First-principles data

CsPd4SiP2 [P4/mmm, tetragonal] by DFT (r2SCAN) → net moment 0.00 μB per atom
Ba2AgS2Br2 [I4/mmm, tetragonal] by linear response in PBEsol → electron-phonon coupling λ 0.21
CuHgSeCl [Pbam, orthorhombic] by r2SCAN+D4 → volume 23.6 Å³ per atom [experiment: volume 23.54 Å³/atom (diffraction)]
ZnIBr [C2/m, monoclinic] by DFT (r2SCAN) → energy of formation -0.85 eV per atom
Ba4Ag3 [I-43d, cubic] by DFT-PBE → net moment 0.00 μB per atom
Th3AlH [Pm-3m, cubic] by DFT (r2SCAN) → energy of formation -0.20 eV per atom
Ir3ZnGa2 [P4/mmm] by a learned potential, at 300 K with vibrations, on a structure that the potential relaxed and DFT didn't → volume at 300 K with vibrations by a learned potential 13.73 Å³ per atom
barium hexafluorogermanate (BaGeF6) [R-3m, rhombohedral] by r2SCAN+rVV10 → net moment 0.00 μB per atom
SbO2(OH) [Cc, monoclinic] by DFT (r2SCAN) → net moment 0.00 μB per atom
GeBrF [P21/c, monoclinic] by r2SCAN+rVV10 → volume 22.9 Å³ per atom
SrNiSb [P-6m2, hexagonal] by anisotropic Eliashberg theory in PBEsol → superconducting temperature by anisotropic Eliashberg theory 0.0 K
NaAuI2 [Pmmn] by hybrid DFT (HSE06) → computed least direct gap 3.91 eV, density 4.98 g/cm³
Cu3Ga4Al [P4/mmm, tetragonal] by r2SCAN+rVV10 → net moment 0.00 μB per atom
3R-LaCuO2 by hybrid DFT (HSE06) → electronic permittivity 4.00, lowest optical vibration 116 cm⁻¹, top vibration frequency 697 cm⁻¹
V2TcOs [Fm-3m, cubic] by DFT (r2SCAN) → energy of formation -0.42 eV per atom
MgIr2 [P63/mmc, hexagonal] by DFT (r2SCAN) → density 14.00 g/cm³, energy above competing phases 16 meV/atom, cohesive energy 5.64 eV/atom, states at Fermi level 0.73 per eV per atom
NaRh3B2 [P6/mmm] by linear response in r2SCAN → electron-phonon coupling λ 0.35
cubic Laves phase YPt2 by DFT (r2SCAN) → volume 18.6 Å³ per atom [experiment: volume 18.34 Å³/atom (diffraction)]
Hg3SiS2F6 [P-3m1, trigonal] by an independent-particle absorption spectrum (r2SCAN+rVV10, shifted to HSE06's gap) → birefringence at 589 nm 0.178, refractive index at 589 nm 2.01, computed height of the onset of absorption above the band gap 0.42 eV
zinc tin antimonide (ZnSnSb2) [I-42d, tetragonal] by DFT (r2SCAN) → volume 31.5 Å³ per atom
BaNd2PtO5 [P4/mbm, tetragonal] by DFT (r2SCAN) → static permittivity 24.1
Rb4AuCl3 [P4/mmm, tetragonal] by r2SCAN with spin-orbit coupling → spin splitting at the valence edge in r2SCAN 0.000 meV, Rashba coefficient of the valence edge in r2SCAN 0.00 eV Å, spin splitting at the conduction edge in r2SCAN 0.000 meV, Rashba coefficient of the conduction edge in r2SCAN 0.00 eV Å, valley splitting of the valence edge in r2SCAN 0.000 meV
PaNi2 [Fd-3m] by PET-MAD, quasi-harmonic to first order, on a structure that the potential relaxed and DFT didn't → mean linear thermal expansion at 300 K by a learned potential 16.5 10⁻⁶/K, mean linear thermal expansion from 300 to 1000 K by a learned potential 16.9 10⁻⁶/K, mean Grüneisen parameter at 300 K by a learned potential 3.20, thermal pressure coefficient at 300 K by a learned potential 8.54 MPa/K, thermal expansion along a at 300 K by a learned potential 16.5 10⁻⁶/K, thermal expansion along b at 300 K by a learned potential 16.5 10⁻⁶/K
calcium hydride iodide (CaHI) [P4/nmm, tetragonal] by DD-r2SCANH with spin-orbit coupling → computed band gap 4.85 eV
calcium hexafluorozirconate (CaZrF6) [P42/m, tetragonal] by DFT (r2SCAN) (remark: without LO-TO splitting) → top optical phonon 595 cm⁻¹ [experiment: CaZrF6 (Fm-3m): highest zone-centre phonon 637 cm⁻¹ (powder, 295 K, micro-Raman)]
BaCdS2 [Pnma, orthorhombic] by DFT (r2SCAN) → density 4.77 g/cm³, cohesive energy 3.87 eV/atom
CaGeI4 [Pmma, orthorhombic] by DFT (r2SCAN) (remark: or more) → electron mass in the heaviest direction 50 mₑ
magnesium tin nitride (MgSnN2) [Pmc21, orthorhombic] by r2SCAN+rVV10 → volume 13.8 Å³ per atom
α-sodium amide [Fddd, orthorhombic] by DFT (r2SCAN) (remark: without LO-TO splitting) → top optical phonon 3457 cm⁻¹ [experiment: highest zone-centre phonon 3261 cm⁻¹ (powder, 295 K, Raman spectroscopy)]
Be2SnF6 [Cmmm, orthorhombic] by r2SCAN+rVV10 → energy of formation -3.06 eV per atom
Na4SrP2 [R-3m] by r2SCAN+rVV10 with independent particles and r2SCAN+rVV10's gap, where absorption reaches 1 per μm → photon energy at which absorption reaches 1 per μm 1.48 eV
CaYNiH5 [Imm2, orthorhombic] by DFT (r2SCAN) → density 4.02 g/cm³, cohesive energy 3.41 eV/atom, states at Fermi level 0.203 per eV per atom